Calculated properties

r²SCAN with independent particles and HSE06's gap, at 589 nm predicts that CsYCdSe$_3$ (cesium yttrium cadmium selenide) in Cmcm, orthorhombic has a double refraction at 589 nm (if that is longer than the direct-gap wavelength) of 0.166 and a refractive index n at 589 nm (below the direct band gap) of 2.42.

r²SCAN+rVV10 gives PbCl$_4$ (lead chloride) in C2/c, monoclinic a V/N of 29.5 Å³/atom. When PbCl4 (C2/c) is measured, the volume is 30.40 Å³/atom (150 K, diffraction).

DFT (PBE) gives K3I2 in P-3m1 a magnetic moment of 0.00 Bohr magnetons per atom.

HSE06 hybrid DFT predicts that MoO$_2$F$_2$ in Fmm2, orthorhombic has a calculated min. direct gap of 5.50 eV.